According to SevenNet-l3i5 (machine-learned potential), zirconium platinum germanide (ZrPtGe) (#216) (uniaxial [110] strain of -3%) has a mean atomic volume of 19.8 Å³/atom. In experiments on unstrained ZrPtGe (Pnma), the volume is 16.91 Å³/atom (295 K, diffraction).

According to DFT (LDA), ordered Cd₀.₅Zn₀.₅S (#115) (external pressure of 1 GPa) has a harmonic mean of the directional hole effective masses of 0.299 mₑ.

According to DFT-r2SCAN, intermetallic MgAl₇ (#187) has a N(E) within ~0.4 eV of E_F of 0.350 states/eV per atom.

According to DFT-PBEsol, Li₈Te₃O (#221) (remark: doubtful: the cell and its end members may not have kept one structure) has a ΔE_mix vs. Fm-3m Li₂O and Fm-3m Li₂Te of 167.2 meV per atom.

According to DFT-r2SCAN, hexagonal tungsten carbide (#187) ((10-10) in-plane biaxial strain of +1.5%) has a minimum optical phonon frequency ω_min at the Γ point (imaginary modes negative) of 524.7 cm⁻¹.

According to DFT-r2SCAN, intermetallic LiPt (#187) has a N(E) within ~0.2 eV of E_F of 0.278 states/eV per atom and an average Fermi velocity of 9.118 10⁵ m/s.

According to BKS (force field), rutile-type silica (uniaxial [110] strain of -2.4%) has a mean atomic volume of 7.5 Å³/atom. In the lab, unstrained SiO2 (P42/mnm) shows a volume of 7.75 Å³/atom (diffraction).

According to PET-OMat-S (machine-learned potential), β1-Cu3Al (Fm-3m) (+2.4% biaxial strain in the (001) plane, other dimensions held) has a strain energy per atom of 11.10 meV per atom and an avg. in-plane stress (+ = tension) of 5.663 GPa.

At the DFT-PBEsol level, rhombohedral Sb (R-3m) (-2% biaxial strain in the (0001) plane) shows a ρ_ab (phonon-limited, 300 K) of 40.45 μΩ cm, a c-axis ρ_e-ph at 300 K of 39.41 μΩ cm, an EPC constant λ of 0.310 and an electronic mean free path ℓ at 300 K of 14.60 nm. Experiment gives unstrained Sb (R-3m) a resistivity of 42.47 μΩ cm (single crystal, along c, 348 K, current 7 deg from trigonal axis, approximate absolute value). Experiment gives unstrained Sb (trigonal, R-3m) a resistivity of 38.6 μΩ cm (single crystal, in the basal plane, 273 K).

According to PET-OMAD-S (machine-learned potential), sulvanite-type copper tantalum telluride has a mean atomic volume of 25.2 Å³/atom.

According to PBEsol on HSE06 bands+SOC, B3N2P (I-4m2) (+1% biaxial strain in the (100) plane) (remark: doubtful) has a μ_p at 300 K (isotropic average) of 96.44 cm2/V·s and a hole mobility perpendicular to the strained plane at 300 K of 266.0 cm2/V·s.

According to DFT-r2SCAN, ordered Zr₀.₅Ti₀.₅N (#123) (1:1 superlattice) has a mean atomic volume of 10.9 Å³/atom.

According to DFT-PBE, rock-salt barium sulfide has a calculated minimum vertical band gap of 2.349 eV. Experimentally, BaS (Fm-3m) has a smallest direct gap of 3.94 eV (NaCl type, single crystal, 2 K, direct gap at X point).

According to DFT (LDA), tellurium trioxide (#167) has a calculated minimum vertical band gap of 1.459 eV.

According to DFT-PBEsol, SnO2 (I-42d) has a calculated minimum vertical band gap of 2.348 eV. Measurements on SnO2 (P42/mnm) find a band gap of 3.6 eV (bulk).

According to DFT-r2SCAN, titanium niobium carbide (TiNb₂C₃) (#164) has a bulk elastic modulus of 294 GPa.